{"formula": "Te", "sg": "P3_121, No. 152", "case": "-1% [0001] uniaxial strain", "xc": "PBEsol+D3", "remark": "doubtful: it relaxed to a cell whose proportions differ from the given one's by over 8%; without LO-TO splitting", "highest phonon wavenumber at q = 0 (without LO–TO splitting) [cm-1]": 129, "expt.": "unstrained Te (crystalline tellurium, P3121): highest zone-centre phonon = 142 cm⁻¹ (Raman scattering)"}